{"compound": "Sb₂SSeTe", "system": "two-dimensional crystal, bilayer, 0° twist, Te atop Se", "method": "r2SCAN+D3(BJ)", "remark": "doubtful", "ionization potential (IP) [eV]": 5.96}
{"compound": "Nb₂CO", "space_group": "R3̄m, No. 166", "method": "r2SCAN", "remark": "doubtful: it includes the strain energy of another functional's geometry", "formation enthalpy [eV/atom]": -1.35}
{"compound": "Cu", "space_group": "Fm3̄m, No. 225", "method": "LDA", "volume per atom [A^3/atom]": 10.9, "experiment": "volume = 11.58 Å³/atom (diffraction)"}
{"compound": "PdPtNi₂Zn₄", "space_group": "Pmmm, No. 47", "system": "2/2 superlattice", "method": "r2SCAN", "DOS within ~0.4 eV of EF [states/eV per atom]": 0.282}
{"compound": "NbSSe", "system": "two-dimensional crystal, bilayer, 0° twist, Se atop S", "method": "PBE", "remark": "doubtful", "electron work function [eV]": 5.78}
{"compound": "InS", "system": "two-dimensional crystal, double layer, 180° relative rotation, S facing a hollow of the other layer", "method": "r2SCAN", "ionization potential (IP) [eV]": 6.34}
{"compound": "Ca₃La₃Pb₂", "space_group": "R3̄m, No. 166", "system": "1/1 superlattice", "method": "PBEsol", "bulk modulus B [GPa]": 36}
{"compound": "VCrS₄", "space_group": "P222₁, No. 17", "system": "2/2 superlattice", "method": "PBE", "computed E_gap [eV]": 0.00}
{"compound": "KTlTeCl6", "space_group": "R-3m", "system": "2 + 2 superlattice", "method": "PBEsol", "remark": "doubtful", "average electron effective mass [m_e]": 0.43}
{"compound": "InBr", "space_group": "Cmcm", "method": "PBE", "harmonic mean of the directional hole effective masses [m_e]": 0.248}
{"compound": "SnSe2", "system": "sheet", "method": "LDA", "ionization potential (IP) [eV]": 6.12}
{"compound": "Ta₂W₂CN", "space_group": "P2/m, No. 10", "method": "r2SCAN", "computed E_gap [eV]": 0.00}